First-principles data

formula	space group	system	functional	remark	result	experiment
SnPbSSe	P2/m	(010) in-plane biaxial strain of +0.8%	MACE-MPA-0 (machine-learned potential)	-	lowest optical phonon at the zone centre (negative if imaginary) -82.47 cm⁻¹	-
ordered GaI₀.₅Br₁.₅	Cm	-	PBE0	doubtful: it includes the strain energy of another functional's geometry	energy of mixing from GaI2 and GaBr2 in the C2/m structure 3.431 meV/atom	-
KGaPo2	I4/mcm	-	HISS	-	volume 34.9 Å³ per atom	-
BeCdSSe	P3m1	-	PBEsol	-	formation energy -0.64 eV per atom	-
H₂InF₅	P1	-	rVV10	without LO-TO splitting	highest zone-center phonon frequency 2759 cm⁻¹	-
AgSiAs	R3m	-	PET-OMat-S (machine-learned potential)	without LO-TO splitting	highest zone-center phonon frequency 437 cm⁻¹	-
AlGa₂AsN₂	P3m1	-	PET-MAD-S 1.6 (machine-learned potential)	-	bulk modulus 130 GPa	-
AlCuNi	Amm2	keeping the NiCuGa lattice	SevenNet-l3i5 (machine-learned potential)	-	lowest optical phonon at the zone centre (negative if imaginary) 58.37 cm⁻¹	-
zinc-blende Si₀.₅Ge₀.₅	-	under uniaxial strain of +2.25% in the [110] direction	SevenNet-l3i5 (machine-learned potential)	-	volume 22.1 Å³ per atom	-
AgY	Pm3̄m	-	PBEsol	-	density of states within about 0.4 eV of the Fermi level 0.808 states/eV per atom; shear modulus (Hill average) 32.40 GPa; Young's modulus (Hill average) 85.10 GPa; elastic constant C11 108.2 GPa; elastic constant C12 59.69 GPa; elastic constant C44 39.34 GPa	C11 102.4 GPa (300 K, experiment quoted from Morris et al. 2004), C12 54 GPa (300 K, experiment quoted from Morris et al. 2004), C44 37.2 GPa (300 K, experiment quoted from Morris et al. 2004)
CaMg2As2O8	P-3	-	MACE-MPA-0 (machine-learned potential)	-	lowest optical phonon at the zone centre (negative if imaginary) 63.80 cm⁻¹	-
CuAlSTe	I212121	-	vdW-DF2	-	formation energy -0.69 eV per atom	-
4H-SiC	-	(101̄0) in-plane biaxial strain of +1%	r2SCAN	-	lattice constant c 10.18 Å; density 3.170 g/cm³; mean distance to the nearest neighbour 1.887 Å; shortest distance from C to its first shell of neighbours 1.886 Å; longest distance from C to its first shell of neighbours 1.911 Å; strain normal to the (10-10) plane -0.289 %	unstrained SiC (4H, P63mc): a = 3.073, c = 10.053 Å (300 K, X-ray diffraction), density 3.22 g/cm³ (298 K, from lattice parameters)
SrPbS2O8	P-3m1	-	PBEsol	-	elastic constant C13 41.76 GPa; elastic constant C33 89.50 GPa; elastic constant C44 24.18 GPa; Poisson's ratio (Hill average) 0.370; longitudinal speed of sound in a polycrystal 4.311 km/s; transverse speed of sound in a polycrystal 1.958 km/s	-
CuNiIr	I4mm	-	SevenNet-0 (machine-learned potential)	-	lowest optical phonon at the zone centre (negative if imaginary) 120.8 cm⁻¹	-
Cu₃Au	I4/mmm	-	r2SCAN	-	resistivity from phonons at 300 K (in the basal plane) 2.781 μΩ cm; resistivity from phonons at 300 K (along c) 2.366 μΩ cm; electron-phonon coupling constant λ 0.155; electrons' mean free path at 300 K 32.29 nm	Cu3Au (Pm-3m): resistivity 5.5 μΩ cm (equilibrium atomic order at 150 C; measurement temperature not clearly stated); Cu3Au (ordered, Pm-3m): electron–phonon coupling constant 0.13 (4.2 K, ordered (annealed) alloy, point-contact lambda derived from spectra, point-contact spectroscopy)